{"formula": "Fe3IrSi4", "sg": "R3", "xc": "r2SCAN+rVV10", "mean density of states in a window of roughly ±0.4 eV centred on EF [states/eV per atom]": 0.492, "degree of spin polarisation around EF [%]": -57.79, "largest local magnetic moment (spin contribution) [Bohr magnetons]": 1.237}
{"formula": "rhombohedral Al4C3", "case": "bromine replacing carbon (5-fold site), 1 in 27", "xc": "hybrid DFT (HSE06)", "theoretical max. energy gap near EF [eV]": 2.222, "theoretical electronic gap between occupied and empty levels [eV]": 0.000, "observed": "undoped Al4C3 (R-3m): band gap 2.3 eV (single crystal, optical absorption)"}
{"formula": "LaHI2", "case": "2D form", "xc": "DFT-PBEsol", "CBM depth below vacuum [eV]": 3.35}
{"formula": "Ba3SrTa2O9", "sg": "P-3m1", "case": "rhenium replacing tantalum, 1 in 4", "xc": "DFT (LDA)", "total spin moment per cell [Bohr magnetons]": 2, "largest local magnetic moment (spin contribution) [Bohr magnetons]": 1.185}
{"formula": "Cu2CdSnS2Se2", "sg": "Fmm2", "case": "iodine replacing selenium, 1 in 8", "xc": "PBEsol+D3(BJ)", "remark": "doubtful: it includes the strain energy of another functional's geometry", "substitution energy [eV]": 0.46}
{"formula": "VPt3S3Se5", "sg": "Cm", "xc": "GAM", "net magnetization [Bohr magnetons per atom]": 0.10}
{"formula": "CuSn4", "sg": "Ccce", "xc": "BEEF-vdW", "mean density of states in a window of roughly ±0.4 eV centred on EF [states/eV per atom]": 0.443}
{"formula": "Sb2SSeTe", "sg": "C2/m", "case": "2D form, 1 layer", "xc": "HSE06+D3(BJ)", "theoretical min. direct gap [eV]": 1.083}
{"formula": "CrMnRuSb", "sg": "F-43m", "case": "(110)-oriented surface, 4.3 Å film", "xc": "DFT-PBEsol", "remark": "doubtful: the cells may be in different spin or electronic states, so their differences needn't come from the stated change", "surface energy [J m⁻²]": 1.90}
{"formula": "TaW5Mo2", "sg": "Pbam", "case": "neutral W-on-Mo antisite, 32-atom cell", "xc": "hybrid DFT (HSE06)", "mean density of states in a window of roughly ±0.4 eV centred on EF [states/eV per atom]": 0.330}
{"formula": "LuCu2O4", "sg": "I41/a", "case": "neutral missing lutetium atom, 28-atom cell, from the pure elements", "xc": "r2SCAN+rVV10", "remark": "doubtful: it includes the strain energy of another functional's geometry", "E_f [eV]": 11.81}
{"formula": "MgLaRu2Ge2", "sg": "P4mm", "case": "neutral antisite germanium on the ruthenium sublattice, 24-atom cell, from the pure elements", "xc": "optB88-vdW", "remark": "doubtful: it includes the strain energy of another functional's geometry", "E_f [eV]": 1.84}